DFT results

| formula | symmetry | case | experiment | theory | remark | result |
|---|---|---|---|---|---|---|
| LuTiSbO6 | P312 | - | - | vdW-DF2 | doubtful | hole effective mass (harmonic mean over directions) 2.555 m₀ |
| Ruddlesden–Popper Sr3Ti2O7 | I4/mmm, No. 139 | (001) plane strained biaxially by -0.8% | - | DFT (PBEsol) | without LO-TO splitting | highest phonon wavenumber at q = 0 (without LO–TO splitting) 674 cm⁻¹ |
| MgHgO2 | R-3m | at 16 GPa | - | LAK | - | average volume per atom 12.2 Å³/atom |
| Rh2CuAl2 | P3m1 | - | - | PET-OMat-S (machine-learned potential) | - | bulk modulus 144 GPa |
| rhombohedral Sr3Bi2Se6 | R-3m, No. 166 | uniaxial [1-100] strain of -1% | - | HISS | - | theoretical band gap 1.49 eV |
| Cu3Au-type NbIr3 | - | uniaxial [110] strain of +1% | unstrained NbIr3 (Pm-3m): volume = 14.72 Å³/atom (diffraction) | DFT-LDA | - | average volume per atom 14.5 Å³/atom |
| m-ZrO2 | - | -3.6% uniaxial deformation along [010], cell otherwise fixed | - | rigid-ion Morse (force field) | - | E_strain 22.25 meV atom⁻¹; stress along the uniaxial loading direction (positive for tension) -12.20 GPa |
| hexagonal Cd2SSe | P63mc, No. 186 | - | - | TASK | - | theoretical minimum direct band gap 2.132 eV |
| tetragonal AuSn2 | I4/mcm, No. 140 | - | - | DFT-LDA | - | N(E) within ~0.2 eV of E_F 0.401 states/eV per atom |
| cubic LiRh2Mg | Fm-3m, No. 225 | - | - | HSE06 hybrid DFT | - | heat of formation -0.29 eV/atom |
| trigonal Ir2Si3 | P-3m1, No. 164 | lattice parameters set to Co2Si3 values | - | HSE06 hybrid DFT | - | theoretical band gap 0.00 eV |
| tetragonal MgCdZn2Te4 | P-42m, No. 111 | - | - | DFT (PBEsol) | doubtful | mean high-frequency relative permittivity 8.045; zero-frequency electronic refractive index (directional average) 2.836 |
| YScV2O8 | I-4 | - | - | DFT-LDA | - | bulk modulus 177 GPa |
| hexagonal TiMo4AlC2 | P-6m2, No. 187 | - | - | r2SCAN+SOC | - | theoretical band gap 0.00 eV |
| SrPb2Te3 | P-3m1 | - | - | HSE06 hybrid DFT | without LO-TO splitting | highest phonon wavenumber at q = 0 (without LO–TO splitting) 137 cm⁻¹ |
| orthorhombic Rb2AsPSe6 | Imm2, No. 44 | - | - | PBEsol+D3(BJ) | doubtful: it relaxed to a cell whose proportions differ from the given one's by over 8% | average volume per atom 26.9 Å³/atom |
| orthorhombic Hf2SeS | Imma, No. 74 | - | - | HSE06 hybrid DFT | - | N(E) within ~0.2 eV of E_F 0.242 states/eV per atom; Voigt–Reuss–Hill shear modulus 75.25 GPa; modulus of elasticity (Hill average) 185.0 GPa; VRH Poisson's ratio 0.230; isotropic aggregate V_P 4.536 km/s; speed of sound (shear waves, polycrystal) 2.687 km/s |
| tetragonal SrMgTaPt2 | I-4m2, No. 119 | - | - | MACE-MPA-0 (machine-learned potential) | - | bulk modulus 77 GPa |
| tetragonal HfTa2Mo3C6 | P4/mmm, No. 123 | - | - | PET-MAD-S 1.6 (machine-learned potential) | - | lowest optical-branch frequency at the BZ center (negative for an imaginary mode) -78.19 cm⁻¹ |
| orthorhombic InAl3P3As | Amm2, No. 38 | - | - | MACE-MPA-0+D3(BJ) (machine-learned potential) | - | average volume per atom 22.0 Å³/atom |
| monoclinic Sn2PtS3Se3 | Cm, No. 8 | - | - | optB88-vdW | doubtful: it includes the strain energy of another functional's geometry | heat of formation -0.43 eV/atom |
| Na3AgBr3I | Pm-3m | - | - | DFT (PBEsol) | - | mean high-frequency relative permittivity 3.908; zero-frequency electronic refractive index (directional average) 1.977; birefringence Δn (n_e − n_o) 0.000 |
| monoclinic BaSr4N2S2 | C2/m, No. 12 | - | - | r2SCAN+SOC | - | hole effective mass (harmonic mean over directions) 1.908 m₀; mixing energy relative to Sr5N2S2 and Ba5N2S2 in the C2/m structure 6.323 meV atom⁻¹ |
| orthorhombic HfZr3O8 | C222, No. 21 | - | - | r2SCAN+D3(BJ)-ATM | - | theoretical band gap 4.59 eV |
| cubic V2WMo | Fm-3m, No. 225 | under an applied pressure of 1.5 GPa | - | HSEsol | - | theoretical band gap 0.00 eV |
| orthorhombic Sr2Bi2O7 | Imma, No. 74 | - | - | HSE06 hybrid DFT | - | lowest optical-branch frequency at the BZ center (negative for an imaginary mode) 54.11 cm⁻¹ |
| hexagonal Ba3La | P-6m2, No. 187 | lattice parameters set to Ba3Sr values | - | r2SCAN meta-GGA | - | ρ_0 × λ (∥ c) 38.73 10⁻¹⁶ Ω m² |
| monoclinic Ba5AsP7 | Cm, No. 8 | - | - | r2SCAN meta-GGA | - | CBM effective mass 0.47 m₀ |
| cubic LiAg3TiSe4 | P-43m, No. 215 | - | - | TM | - | heat of formation -0.54 eV/atom |
| BaAuInGe2 | I4mm | - | - | WC | - | theoretical band gap 0.00 eV |
| rhombohedral Ge3La2S6 | R3m, No. 160 | - | - | rVV10 | - | lowest optical-branch frequency at the BZ center (negative for an imaginary mode) 27.78 cm⁻¹ |
| rhombohedral NiSnTe2 | R-3m, No. 166 | - | - | DFT (PBEsol) | - | C13 61.79 GPa; C33 91.67 GPa; C44 44.67 GPa; ħω_p (directional average) 6.962 eV; free-carrier plasma energy in the ab plane 6.701 eV; intraband plasma energy for polarisation parallel to the c axis 7.457 eV |